First-principles data

Crystal & Space group & System & Functional & Remark & Calculated band gap [eV] & measured \\
\hline
rhombohedral UO$_2$F$_2$ & R-3m & two-dimensional crystal, number of layers: 1 & HISS & - & 6.5 & - \\
MoPAs & C2/m & - & r2SCAN+SOC & - & 0.0 & - \\
Y$_5$Te & - & (110) surface slab, thickness ~13 Å, Lu replacing the outermost Y atoms & DFT-r2SCAN & - & 0.0 & - \\
rhombohedral GaAlBi$_2$(11-20) slab & R3m & film 9.0 angstroms in thickness & DFT (LDA) & - & 0.4 & - \\
MgTe & P42/mnm & (100) surface, 11.6 Å film & TASK & - & 4.3 & bulk MgTe (F-43m): band gap = 3.6 eV \\
hexagonal IrZn$_2$Ge(0001) slab & P6$_3$/mmc & film 12.3 angstroms in thickness & HISS & - & 0.0 & - \\
orthorhombic Rb$_2$KOCl(1 1 0) slab & Cmcm & film 15.8 angstroms in thickness & HSE12s & - & 1.8 & - \\
cubic MgNbOsGa(1 1 0) slab & F-43m & film 15.5 angstroms in thickness & DFT-PBEsol & - & 0.0 & - \\
rhombohedral CsIF$_6$(11-20) slab & R-3 & film 12.2 angstroms in thickness & DFT-HSE06 & - & 5.4 & - \\
monoclinic Ta$_4$WSe$_{10}$ & Cm & - & rVV10 & - & 0.0 & - \\
monoclinic ZrS$_3$ & P2$_1$/m & two-dimensional crystal, 2 ML & rVV10 & - & 1.2 & bulk ZrS3 (ZrSe3 type, P21/m): optical gap = 2.08 eV (single crystal, indirect exciton gap, E perpendicular to b, optical absorption) \\
orthorhombic RbAuSe & Cmcm & - & DFT-r2SCAN & - & 2.1 & - \\
tetragonal YScPd$_2$(1 1 0) slab & P4/mmm & film 4.7 angstroms in thickness & MS-PBEl & - & 0.0 & - \\
Cs3AlGa2Bi3H3 & R3 & - & GW (G0W0 from HSE06) & - & 0.7 & - \\
TiCoAl2 & - & (11-20) film, about 8 Å thick (on the ordered crystal's own axes), with Ga for the outermost Al & DFT-PBEsol & - & 0.0 & - \\
tetragonal La$_3$Cu$_4$P$_4$O$_2$(1 0 1) slab & I4/mmm & film 3.9 angstroms in thickness & r2SCAN+rVV10 & - & 0.0 & - \\
tetragonal TiMo$_2$Ga$_2$(1 0 0) slab & P4/mbm & film 10.0 angstroms in thickness & DFT-HSE06 & - & 0.0 & - \\
tetragonal YScGa(1 0 0) slab & P4/nmm & film 12.7 angstroms in thickness & DFT (LDA) & - & 0.0 & - \\
orthorhombic InAlAsSb(1 0 0) slab & Pmmn & film 7.5 angstroms in thickness & GAM & - & 0.0 & - \\
Y3NiGa3Sn2 & P-62m & (10-10) surface, 6.2 Å film & DFT-HSE06 & - & 0.0 & - \\
monoclinic ScIrO$_4$(0 0 1) slab & P2$_1$/c & film 10.6 angstroms in thickness & DFT-HSE06 & doubtful & 0.2 & - \\
monoclinic SnGe(0 0 1) slab & P2$_1$ & 15.1-Å-thick slab passivated with hydrogen & DFT-HSE06 & - & 1.0 & - \\
La2Zn6SiGe & Amm2 & - & DFT-HSE06 & - & 0.0 & - \\
tetragonal Cs$_2$TiClBr$_5$(1 0 0) slab & I4mm & film 11.2 angstroms in thickness & DFT-HSE06 & - & 2.7 & - \\
monoclinic Ni$_2$Cu$_3$Al$_4$In & Cm & - & DFT-r2SCAN & - & 0.0 & - \\
rhombohedral CdAlSbSe(11-20) slab & R3m & film 15.2 angstroms in thickness & HSE12s & - & 1.7 & - \\
Ta4Co5 & I4/mmm & (100) surface, 8.0 Å film & DFT-HSE06 & - & 0.0 & - \\
monoclinic CdZnSeTe(0 1 0) slab & Cc & film 12.9 angstroms in thickness & optB88-vdW & - & 1.4 & - \\
tetragonal CrFeCo$_2$(1 0 0) slab & I-4m2 & film 6.9 angstroms in thickness & DFT-PBEsol & doubtful & 0.0 & - \\
AgSbTe2 & C2/m & (010) surface, 8.6 Å film & DFT-HSE06 & - & 0.5 & bulk AgSbTe2 (alloy, Fm-3m): optical gap = 0.38 eV (295 K, infrared diffuse reflectance onset) \\
orthorhombic Ga$_2$Al$_2$PAs$_3$ & Pmm2 & - & DFT-HSE06 & - & 2.0 & - \\
monoclinic CsCaMnCl$_6$(1 0 0) slab & C2 & film 6.9 angstroms in thickness & HSE12 & - & 2.6 & - \\